Simulation summary

Crystal  Symmetry  System  observed  Method  Result
Br10CsP2Rb3  Pmm2, no. 25  at a pressure of 1.5 GPa  -  HSE06  computed lowest direct bandgap 3.304 eV; orientationally averaged effective hole mass (harmonic average) 1.467 mₑ
BaHMgN  P63mc, no. 186  -  -  HSE06  computed lowest direct bandgap 3.040 eV; median energy of optical transitions 5.996 eV
Se  C2221, no. 20  under uniaxial strain of +1% in the [100] direction, other dimensions fixed  unstrained Se (P3221): smallest direct gap = 1.95 eV (at an unstated temperature)  GW (G0W0 from PBE)  computed lowest direct bandgap 1.950 eV
O8ScTa2Y  I-4, no. 82  lattice parameters set to YLuTa2O8 values  -  HSE06  computed lowest direct bandgap 5.715 eV
InScAl2N4  I-4m2  on the lattice of YScAl2N4  -  optB86b-vdW  computed lowest direct bandgap 1.645 eV
Rb2InBr4Cl  I4mm  -  -  CAM-B3LYP  computed lowest direct bandgap 6.545 eV
C4H3N3  Pc, no. 7  +3% uniaxial strain parallel to [001]  -  r2SCAN+D3(BJ)  computed lowest direct bandgap 4.691 eV
C17H22B10  P-1, no. 2  at a pressure of 0.5 GPa  -  rVV10  computed lowest direct bandgap 1.958 eV